PBE predicts that a (10-10)-oriented surface of wurtzite ZnO (5.7 Å thick film) has an ionization potential (IP) of 5.86 eV. As measured, the (10-10) surface of ZnO (P63mc) has an ionisation energy of 7.82 eV ((10-10) face).

PW91 gives B1 NaH a calculated bandgap energy of 3.82 eV.

PBE gives the (001) surface of Hf2Ag (I4/mmm) (17.7 Å film) a workfunction of 3.84 eV.

PBEsol predicts that a neutral titanium vacancy defect (VTi) (site 1 of 2) in Ti3HfO8 (#65) (24-atom host supercell) has a calculated maximum bandgap in the neighbourhood of the Fermi energy of 2.154 eV and a calculated HOMO-LUMO gap of 0.000 eV.

HSE06@PBE predicts that a (001)-oriented surface of B1 SrO (7.7 Å thick film) has an E_vac − E_CBM of 1.09 eV. In the lab, SrO (Fm-3m) shows an electron affinity of 1 eV.

PBE gives a neutral silicon vacancy defect (VSi) (next to 3 Mo, 5 Si and 2 W) in MoW2Si6 (#69) (27-atom host supercell) a DOS near E_F (about ±0.4 eV) of 0.348 states/eV per atom.

PBEsol gives a (11-20)-oriented surface of Fe2TeSe (#166) (7.3 Å thick film) (remark: doubtful) a workfunction of 4.62 eV.

PET-OMAD-S (machine-learned potential) gives GaInSc10N12 (#12) a mean atomic volume of 11.1 Å3/atom.

HSEsol gives Ge3Si3N8 (#9) a calculated maximum bandgap in the neighbourhood of the Fermi energy of 4.598 eV and a calculated HOMO-LUMO gap of 4.598 eV.

BLYP gives a (010)-oriented surface of ZrP2 (#62) (5.2 Å thick film) (remark: doubtful: it includes the strain energy of another functional's geometry) a surface energy γ of 0.81 J/m².

PBE predicts that a neutral Ge vacancy (site 1 of 2) in Si3CGe2 (P3m1) (24-atom cell) has a DOS near E_F (about ±0.4 eV) of 0.233 states/eV per atom.

PBEsol gives a (100)-oriented surface of Mn2Ba2OSe2F2 (#139) (4.2 Å thick film) a magnetic moment per atom of 1.11 μB per atom.

r2SCAN+D3(BJ) predicts that natrite (Na2CO3) (remark: doubtful) has a directionally averaged hole effective mass (harmonic mean) of 3.046 m_e.

MS2 gives Lu4AlGa3O12 (R3) a directionally averaged hole effective mass (harmonic mean) of 1.892 m_e.

r2SCAN predicts that a magnesium substitutional on titanium (MgTi) (site 2 of 2) in PtIrTi2Si4 (#6) (1/8 substitution) has a DOS near E_F (about ±0.4 eV) of 0.391 states/eV per atom.

LDA predicts that a (010)-oriented surface of NiPtGeSi (#26) (11.8 Å thick film) has a DOS near E_F (about ±0.2 eV) of 0.469 states/eV per atom.

SevenNet-l3i5 (machine-learned potential) predicts that antiferrodistortive TiSrO3 has an enthalpy of formation of -3.14 eV per atom. When TiSrO3 (Pm-3m) is measured, the formation enthalpy is -1672.4 kJ/mol (298 K).

PBEsol predicts that a zirconium substitutional on hafnium (Zr_{Hf}) (site 3 of 5) in VHf5C2N4 (#8) (1/15 substitution) (remark: doubtful) has a total spin magnetic moment of the cell of 2.456 μB and a largest on-site spin moment of 1.016 μB.

r2SCAN gives a (010)-oriented surface of PtTiSi (#62) (5.7 Å thick film) a surface energy γ of 2.40 J/m².

vdW-DF-cx gives a (100) film of BaSi (about 7 Å thick, with Sr for the outermost Ba) a calculated bandgap energy of 0.00 eV.

PBE predicts that AlSnAu3La (#10) has a DOS near E_F (about ±0.4 eV) of 0.402 states/eV per atom.

PBEsol+D3(BJ) predicts that a (010)-oriented surface of ZnCd3Se4 (#8) (4.2 Å thick film) has an ionization potential (IP) of 5.91 eV.

PBE predicts that ZrLa2BaO6 (#14) (remark: doubtful) has a directionally averaged hole effective mass (harmonic mean) of 2.992 m_e.

PBE predicts that L12 NbZn3 (Pm-3m) has an enthalpy of formation of -0.16 eV per atom.

PBEsol gives a phosphorus substitutional on selenium (PSe) in a sheet of MoSe2 (P doping level: 12.5%) an out-of-plane distance between the outermost atoms of 3.377 Å, a mean dopant-site bond length (CN = 3) of 2.383 Å and a per-atom area change ΔA/A_0 of 0.053 %.

PBE predicts that a neutral antimony antisite on the tantalum site (SbTa) in Nb3TaSb4 (#25) (32-atom host supercell) has a mean outward relaxation of the nearest neighbours around the defect of 0.104 Å and a maximum host-atom displacement Δr_max of 0.194 Å.

WC gives the (001) surface of BeO (P42/mnm) (8.1 Å film) (remark: doubtful: it includes the strain energy of another functional's geometry) a surface energy γ of 2.28 J/m².

r2SCAN gives a (100)-oriented surface of Al5P2As3 (#119) (4.0 Å thick film) an ionization potential (IP) of 5.99 eV.

r2SCAN+rVV10 gives C (R-3m) a cell parameter a of 2.455 Å and a cell length c of 20.52 Å.

PBE predicts that a (001)-oriented surface of B20 NiSi (6.8 Å thick film) has a DOS near E_F (about ±0.2 eV) of 0.387 states/eV per atom.

PBE gives Si2CGe (#160) a mean atomic volume of 15.5 Å3/atom.

LDA predicts that a (001)-oriented surface of MnP-type CrP (11.8 Å thick film) (remark: doubtful: it includes the strain energy of another functional's geometry) has a surface energy γ of 2.93 J/m².